Calculated properties

B2Cr (#194) | r2SCAN (remark: the magnetic order is undecided) | largest atom-resolved magnetic moment: 0.27 Bohr magnetons | μ_0M_s: 0.00 T | absolute value of the spin polarization at EF: 0.00 % | energy change from FM to the most stable non-FM ordering: -3 meV per magnetic atom [observed: B2Cr (hexagonal C32 (AlB2-type), P6/mmm): ordered moment = 0.5 μB (single crystal, for Cr, neutron scattering)]
NbP2Se7 (#12) | r2SCAN+rVV10 | formation energy from the elements: -0.36 eV per atom
BaSb2V2 (#25) | r2SCAN | ρ: 5.66 g/cc | E_hull (compound itself excluded from the hull): 152 meV atom⁻¹ | cohesive energy: 3.81 eV per atom | density of states at the Fermi energy: 0.53 per eV per atom
BaFeSn (#2) | r2SCAN (remark: the magnetic order is undecided) | largest atom-resolved magnetic moment: 2.92 Bohr magnetons | μ_0M_s: 0.35 T | absolute value of the spin polarization at EF: 34 %